{"compound": "InPO4", "space_group": "I41/a", "method": "DFT-r2SCAN", "formation energy [eV per atom]": -2.17}
{"compound": "MgNiO3", "space_group": "C2/m", "method": "r2SCAN+rVV10", "formation energy [eV per atom]": -1.77}
{"compound": "Y2Mg2Ni", "space_group": "I4/mmm", "method": "DFT (LDA)", "formation energy [eV per atom]": -0.21}
{"compound": "Ba2FeS4", "space_group": "P-1", "method": "r2SCAN+rVV10", "formation energy [eV per atom]": -1.67}
{"compound": "Ag18AuHg3In6", "space_group": "P63/m", "method": "DFT-r2SCAN", "formation energy [eV per atom]": -0.04}
{"compound": "NaBiTe2", "space_group": "R-3m", "method": "r2SCAN+rVV10", "formation energy [eV per atom]": -0.64}
{"compound": "Tb2Ge2O7", "space_group": "P41212", "method": "DFT-r2SCAN", "formation energy [eV per atom]": -2.85}
{"compound": "HfZr2WC4", "space_group": "R-3m", "method": "DFT-r2SCAN", "formation energy [eV per atom]": -0.75}
{"compound": "W3O8(SO4)", "space_group": "P1", "method": "HSE06+D3", "formation energy [eV per atom]": -1.81}
{"compound": "WMo2S14", "space_group": "P312", "method": "HSE06+D3", "formation energy [eV per atom]": -0.46}
{"compound": "Ba7Nb6O21", "space_group": "R-3m", "method": "r2SCAN+rVV10", "formation energy [eV per atom]": -3.25}
{"compound": "Ti12Pt2Au4C9", "space_group": "R-3m", "method": "DFT-r2SCAN", "formation energy [eV per atom]": -0.85}
{"compound": "TiVO4", "space_group": "P42/m", "method": "DFT-r2SCAN", "formation energy [eV per atom]": -2.90}
{"compound": "Li4Ag11Al", "space_group": "I4/mmm", "method": "DFT-r2SCAN", "formation energy [eV per atom]": -0.12}
{"compound": "Li2Ti7N8", "space_group": "P-3m1", "method": "DFT-r2SCAN", "formation energy [eV per atom]": -1.73}
{"compound": "Ba2Gd3Bi3TeO13", "space_group": "C2/m", "method": "DFT-r2SCAN", "formation energy [eV per atom]": -2.40}
{"compound": "Li7CuAl8O16", "space_group": "R-3m", "method": "DFT-HSE06", "formation energy [eV per atom]": -2.69}
{"compound": "Sr2Ca3PbS6", "space_group": "C2/m", "method": "r2SCAN+rVV10", "formation energy [eV per atom]": -2.17}
{"compound": "Hf2Pb2B", "space_group": "P-3m1", "method": "DFT-r2SCAN", "formation energy [eV per atom]": -0.26}
{"compound": "AlN", "space_group": "Cmc21", "measured": "AlN (hexagonal, P63mc): formation enthalpy -78.47 kcal/mol, or -1.701 eV/atom", "method": "DFT-r2SCAN", "formation energy [eV per atom]": -1.62}
{"compound": "CuAlSiTe4", "space_group": "I-4", "method": "r2SCAN+rVV10", "formation energy [eV per atom]": -0.26}
{"compound": "Hf2TaW3", "space_group": "R-3m", "method": "DFT-r2SCAN", "formation energy [eV per atom]": -0.14}
{"compound": "CdZn2BeTe4", "space_group": "Pmc21", "method": "r2SCAN+rVV10", "formation energy [eV per atom]": -0.50}
{"compound": "CoGa3", "space_group": "Cmmm", "measured": "CoGa3 (P42/mnm): formation enthalpy -117.6 kJ/mol (powder, 298 K, direct synthesis calorimetry)", "method": "DFT-r2SCAN", "formation energy [eV per atom]": -0.15}